Simulation summary

Task: estimate the PET-OMat-S (machine-learned potential) result for orthorhombic lead cadmium sulfide PbCd₂S₃ [Cmmm, No. 65].
Answer: volume 26.3 Å³/atom

Task: estimate the LDA result for GeBiSbTe4 [R-3m] (at 4 GPa).
Answer: volume 28.2 Å³/atom

Task: estimate the PBE result for wurtzite InSb [P63mc] (at 0.5 GPa).
Answer: volume 36.0 Å³/atom
When InSb (F-43m) at ambient pressure is measured, the volume is 33.85 Å³/atom (diffraction).

Q: What does PBE give for Ti2AlN [P63/mmc]?
A: The volume is 13.2 Å³/atom.

Task: estimate the SCAN result for cubic Sn₃N₄ (tin(IV) nitride) [I4̄3d, No. 220].
Answer: volume 14.9 Å³/atom

Task: estimate the PET-OMat-S (machine-learned potential) result for PrAuPb [P63/mmc].
Answer: volume 26.9 Å³/atom

Task: estimate the LDA result for hcp vanadium.
Answer: volume 12.9 Å³/atom
Measurements on V (Im-3m) find a volume of 13.82 Å³/atom (diffraction).

Task: estimate the PBEsol result for rhombohedral NiAg intermetallic [R3̄m, No. 166] (under uniaxial strain of +0.5% in the [0001] direction).
Answer: volume 13.6 Å³/atom

Q: What does GFN1-xTB (tight binding) give for beta-gallium(III) oxide [C2/m, No. 12] (under uniaxial strain of +3% in the [100] direction)?
A: The volume is 11.3 Å³/atom.
As measured, unstrained Ga2O3 (C2/m) has a volume of 10.44 Å³/atom (273 K, diffraction).

Task: estimate the PET-OMat-S (machine-learned potential) result for Ti3Mo3SiGe2 [P-62m].
Answer: volume 15.6 Å³/atom

Task: estimate the MACE-MPA-0 (machine-learned potential) result for pre-perovskite PbTiO3 [I4/m] (-0.75% biaxial strain in the (110) plane).
Answer: volume 15.3 Å³/atom
In experiments on unstrained PbTiO3 (I4/m), the volume is 14.65 Å³/atom (293 K, diffraction).

Task: estimate the PBE result for La2MoFeSn2 [P-4m2].
Answer: volume 25.6 Å³/atom

Task: estimate the PET-OMat-S (machine-learned potential) result for rhombohedral Mn₂Co₄GeSb [R3̄m, No. 166].
Answer: volume 12.7 Å³/atom

Task: estimate the r2SCAN result for bcc sodium.
Answer: volume 37.8 Å³/atom
Experimentally, it has a volume of 37.71 Å³/atom (5 K, diffraction).

Task: estimate the PBE result for tetragonal VN (vanadium mononitride) [P4/nmm, No. 129].
Answer: volume 8.7 Å³/atom
When VN (Fm-3m) is measured, the volume is 8.77 Å³/atom (diffraction).

Q: What does rev-vdW-DF2 give for trigonal Al₂NP [P3̄m1, No. 164]?
A: The volume is 11.8 Å³/atom.

Q: What does PBE+D3(BJ) give for monoclinic zirconium platinum sulfide ZrPtS₄ [P2/m, No. 10]?
A: The volume is 19.7 Å³/atom.

Q: What does BLYP give for tetragonal scandium zirconium carbide ScZr₂C₃ [I4/mmm, No. 139] (biaxially strained by +3% in the (110) plane)?
A: The volume is 14.1 Å³/atom.

Task: estimate the optB88-vdW result for ZrTiSi2 [Pmmm] (at 4 GPa).
Answer: volume 16.1 Å³/atom

Task: estimate the Stillinger-Weber (force field) result for trigonal cadmium mercury selenide CdHgSe₂ [P3m1, No. 156].
Answer: volume 27.9 Å³/atom

Task: estimate the vdW-DF result for iron pyrite (FeS₂).
Answer: volume 14.2 Å³/atom
When it is measured, the volume is 13.24 Å³/atom (diffraction).

Task: estimate the PBE result for mohite (dicopper tin trisulfide) (biaxially strained by +2.4% in the (001) plane).
Answer: volume 21.3 Å³/atom
Experiment gives unstrained Cu2SnS3 (Cc) a volume of 20.11 Å³/atom (diffraction).

Task: estimate the r2SCAN result for tetragonal tantalum tungsten chromium nitride Ta₃W₂Cr₃N₄ [P4mm, No. 99] (biaxially strained by +2.4% in the (001) plane).
Answer: volume 11.6 Å³/atom

Task: estimate the RPBE result for trigonal In₂PSb [P3m1, No. 156] (under uniaxial strain of +1.5% in the [0001] direction).
Answer: volume 32.3 Å³/atom

Task: estimate the PET-OMat-S (machine-learned potential) result for monoclinic indium gallium aluminum antimonide InGa₂AlSb₄ [Cm, No. 8] (pressure: 4.5 GPa).
Answer: volume 29.0 Å³/atom

Q: What does PBE give for thiospinel CoNi2S4 [Fd-3m]?
A: The volume is 14.8 Å³/atom.

Q: What does vdW-DF give for trigonal PbGe₂SnTe₅ [P3m1, No. 156] (pressure: 2 GPa)?
A: The volume is 32.5 Å³/atom.

Task: estimate the optB88-vdW result for monoclinic PtPdTe₂S₂ [Pm, No. 6] (biaxially strained by +1.6% in the (001) plane).
Answer: volume 22.5 Å³/atom

Task: estimate the MACE-MPA-0 (machine-learned potential) result for ZrTi3N4 [C2/m] (+3% biaxial strain in the (010) plane).
Answer: volume 10.7 Å³/atom

Q: What does SevenNet-l3i5 (machine-learned potential) give for MgCd2Te3 [Imm2]?
A: The volume is 35.7 Å³/atom.

Q: What does LDA give for orthorhombic aluminum indium antimonide AlInSb₂ [Ima2, No. 46]?
A: The volume is 30.6 Å³/atom.

Task: estimate the SevenNet-l3i5+D3(BJ) (machine-learned potential) result for orthorhombic AgBiPCl [Pmn2₁, No. 31].
Answer: volume 22.9 Å³/atom